Task: estimate the PET-OMAD-S+D3(BJ) (machine-learned potential) result for C10H10Cl2HgN6O2 (space group P-1) (at 6 GPa).
Answer: lowest Γ-point phonon frequency excluding acoustic modes (imaginary reported as negative) 23.39 cm⁻¹

Task: estimate the SCAN+rVV10 result for VMoSi3C5 (space group P3m1) (in the TaMoSi3C5 lattice).
Answer: electronic DOS in a window of about ±0.2 eV centered on the Fermi energy 0.291 states/eV per atom

Task: estimate the MACE-MPA-0 (machine-learned potential) result for Sc4CoNi3 (space group Pmm2).
Answer: V/N 17 A^3/atom

Task: estimate the r²SCAN result for Nb4PbGaC2 (space group P-6m2).
Answer: electronic DOS in a window of about ±0.2 eV centered on the Fermi energy 0.441 states/eV per atom

Task: estimate the LDA result for Y2ZnAl (space group P4/mmm).
Answer: electronic DOS in a window of about ±0.2 eV centered on the Fermi energy 0.609 states/eV per atom and average Fermi velocity 3.251 10⁵ m/s

Q: What does GGA-PBEsol give for MgHg2ZnSe4 (space group Aem2)?
A: The V/N is 26 A^3/atom.

Q: What does PET-OMAD-S (machine-learned potential) give for Mg3Pb4S3Se4 (space group R3m)?
A: The elastic constant C44 is 42.42 GPa, the isotropic Poisson ratio (VRH) is 0.278, the vL (polycrystal) is 3.817 km/s, the S-wave velocity of the polycrystalline material is 2.115 km/s and the Debye temperature derived from elastic moduli is 244.9 K.

Q: What does OFR2 give for RuCu3Al3 (space group R3m)?
A: The electronic DOS in a window of about ±0.2 eV centered on the Fermi energy is 0.503 states/eV per atom.

Q: What does HSE06 give for ordered Ta0.5Nb1.5CN (space group P3m1)?
A: The formation energy is -0.8 eV per atom.

Q: What does rev-vdW-DF2 give for IrS2 (space group R-3m)?
A: The V/N is 19 A^3/atom.
In the lab, IrS2 (Pnma) shows a volume of 16.54 Å³/atom (diffraction).

Q: What does OFR2 give for Rh3Co (space group Pm-3m) (+1.5% uniaxial strain along [110])?
A: The total magnetic moment per atom is 0.8 μB/atom.

Q: What does rMS-RPBEl give for VReFe4 (space group F-43m) (remark: doubtful)?
A: The formation energy is 0.0 eV per atom.

Task: estimate the PET-OMAD-S (machine-learned potential) result for Nb2PtPd3 (space group Pmm2).
Answer: formation energy -0.5 eV per atom

Q: What does r²SCAN give for Ni7PtSn8 (space group P-3m1)?
A: The electronic DOS in a window of about ±0.4 eV centered on the Fermi energy is 0.439 states/eV per atom.

Task: estimate the B1WC result for elemental nitrogen (N) (space group Cmcm) (at 1.5 GPa).
Answer: calculated minimum direct band gap 8.802 eV
Experiment gives N2 (Pa-3) an optical gap of 8.5 eV (film, 6 K, VUV absorption).

Q: What does LAK give for NaSbO3 (space group Cmcm) (+1% uniaxial strain along [010]) (remark: doubtful)?
A: The harmonic mean of the directional hole effective masses is 1.484 m₀.

Task: estimate the TM result for ordered CdS0.8Se0.2 (space group I4/m).
Answer: median of the optical transition energies 4.529 eV

Task: estimate the EAM (force field) result for W3Co2Al3 (space group P-62m) ((11-20) biaxial strain, ε = -1.2%) (remark: doubtful: the cells may differ in a second way, such as a distortion that only some of them made, so their differences needn't come from the stated change).
Answer: strain energy per atom -47.42 meV atom⁻¹ and mean biaxial stress (tension positive) 4.808 GPa

Task: estimate the r²SCAN result for Nb7Co6 μ phase (+1.5% [11-20] uniaxial strain).
Answer: a-axis lattice constant 4.960 Å, c-axis lattice parameter 25.72 Å, crystal density 9.045 g/cm^3, mean nearest-neighbor separation 2.526 Å, shortest bond length from Nb to its first coordination sphere 2.495 Å and d_max from Nb to its first coordination shell 3.171 Å

Q: What does Hartree-Fock give for Sc3BiSeO5 (space group P2_1/m)?
A: The calculated minimum direct band gap is 9.274 eV.

Task: estimate the r²SCAN result for Fe4Pt6CoNi (space group P4/mmm) (at 6 GPa).
Answer: total magnetic moment per atom 1.5 μB/atom

Task: estimate the r²SCAN result for Rb2LiAuH6 (space group I4/mmm).
Answer: Debye temperature derived from elastic moduli 223.6 K

Task: estimate the SevenNet-l3i5 (machine-learned potential) result for Sc7Ni2Te2 (space group Imm2) (+1.5% [100] uniaxial strain).
Answer: strain energy per atom 0.672 meV atom⁻¹ and uniaxial stress (tension positive) 0.655 GPa

Q: What does r²SCAN+D3(BJ) give for VMo3S7Se (space group Cm)?
A: The crystal density is 4.953 g/cm^3, the mean nearest-neighbor separation is 2.386 Å, the a-axis lattice constant is 25.06 Å, the lattice parameter b is 3.186 Å, the c-axis lattice parameter is 5.527 Å and the lattice angle β of the conventional cell is 102.6 deg.